PBEsol gives CsSbN2 in Fd-3m an elastic constant C44 of 60.28 GPa, a Poisson's ratio (Hill average) of 0.326, a longitudinal speed of sound in a polycrystal of 4.952 km/s, a transverse speed of sound in a polycrystal of 2.514 km/s and an elastic Debye temperature of 298.5 K.
HSE06 gives CoGeOS in P4/nmm a calculated band gap of 0.00 eV.
BEEF-vdW gives NbW2S6 in Cm (remark: doubtful: it includes the strain energy of another functional's geometry) a formation energy of -0.91 eV/atom.
PET-MAD-S 1.6 (machine-learned potential) gives Ti3NbSiC2 in Cmcm a bulk modulus of 186 GPa.
MACE-MPA-0 (machine-learned potential) predicts that VWMoMn in P42/mmc (remark: without LO-TO splitting) has a highest zone-center phonon of 275 cm-1.
BEEF-vdW predicts that Ta3NbSi2 in Cmcm has a density of states within about 0.4 eV of the Fermi level of 0.626 states/eV per atom.
SevenNet-l3i5 (machine-learned potential) predicts that RhCo3Ag3Cu in P-4m2 ((110) plane strained biaxially by -1.5%) has an energy relative to the unstrained cell of 4.226 meV/atom and a mean in-plane stress, positive in tension of -3.149 GPa.
BEEF-vdW predicts that MgMnPd6 in I4mm has a density of states within about 0.2 eV of the Fermi level of 0.903 states/eV per atom, a spin polarisation near the Fermi level of -4.22 % and a largest spin moment on one atom of 4.001 μB.
r2SCAN predicts that Zr2PtNiSi4 in Pm has a volume of 15.9 Å³/atom.
SevenNet-l3i5 (machine-learned potential) gives MgAg2SnS4 in P-42m an elastic constant C44 of 20.67 GPa, a Poisson's ratio (Hill average) of 0.366, a longitudinal speed of sound in a polycrystal of 4.166 km/s, a transverse speed of sound in a polycrystal of 1.917 km/s and an elastic Debye temperature of 221.2 K.
PBEsol+DMFT gives Y5ScFe2O2 in Amm2 (with the lattice vectors of Y5ScGa2O2) a largest lasting moment of a d shell in the paramagnet of 1.174 μB, a largest instantaneous moment of a d shell of 2.093 μB and a mass enhancement of the quasiparticles of 1.525.
PBEsol gives Pb3Mg2Se5 in R-3m a formation energy of -0.79 eV/atom.
Experiment gives NiSi (Pnma) a = 5.175, b = 3.332, c = 5.609 Å (diffraction, on the paper's own axes) and a density of 5.927 g/cm³ (X-ray). r2SCAN predicts that MnP-type nickel monosilicide in Pnma has a lattice constant a of 5.092 Å, a lattice constant b of 3.357 Å, a lattice constant c of 5.566 Å, a density of 6.059 g/cm³, a mean distance to the nearest neighbour of 2.264 Å and a shortest distance from Ni to its first shell of neighbours of 2.264 Å.
Experimentally, VPt (P4/mmm) has a volume of 14.08 Å³/atom (diffraction). r2SCAN predicts that VPt in Pm-3m has a volume of 15.1 Å³/atom.
r2SCAN gives Zr3Ga3Al2 in Pmmm a density of 6.144 g/cm³, a mean distance to the nearest neighbour of 2.843 Å, a lattice constant a of 4.024 Å, a lattice constant b of 4.203 Å, a lattice constant c of 8.578 Å and a mean distance from the Zr site to its 12 nearest neighbours of 2.968 Å.
PBEsol gives MnFeCo2Ni4 in Pmm2 ((001) plane strained biaxially by -3%) a magnetic moment of 1.32 μB/atom.
HSE06 predicts that Ta2Pt2S6TeSe in Cm has a density of states within about 0.4 eV of the Fermi level of 0.256 states/eV per atom.
r2SCAN predicts that NbW3Mo in Fmm2 (at 8 GPa) has a longest distance from Mo to its first shell of neighbours of 2.735 Å and a change in volume of -2.671 %.
PBEsol gives WCu2Zn in P4/mmm a density of 12.14 g/cm³, a mean distance to the nearest neighbour of 2.573 Å, a lattice constant a of 2.686 Å, a lattice constant c of 7.135 Å and a mean distance from the Cu site to its 12 nearest neighbours of 2.633 Å.
SevenNet-l3i5 (machine-learned potential) gives BaVO2H in P4/mmm a volume of 13.3 Å³/atom.
HSE06 predicts that La2TiN2Se2 in I4/mmm has a calculated band gap of 1.01 eV.
PBEsol predicts that FeCo3Pd in P-1 has a lattice constant a of 5.680 Å, a lattice constant b of 6.663 Å, a lattice constant c of 6.735 Å, a density of 9.755 g/cm³, a mean distance to the nearest neighbour of 2.454 Å and a shortest distance from Fe to its first shell of neighbours of 2.429 Å.
PET-OMat-S (machine-learned potential) gives SrPtCu4 in P-6m2 (remark: without LO-TO splitting) a highest zone-center phonon of 229 cm-1.
r2SCAN predicts that Fe4Ti3Si in Im-3m (pressurized to 5 GPa) has a lattice constant a of 5.721 Å, a density of 7.007 g/cm³, a mean distance to the nearest neighbour of 2.477 Å, a shortest distance from Ti to its first shell of neighbours of 2.477 Å, a longest distance from Ti to its first shell of neighbours of 2.477 Å and a change in volume of -2.124 %.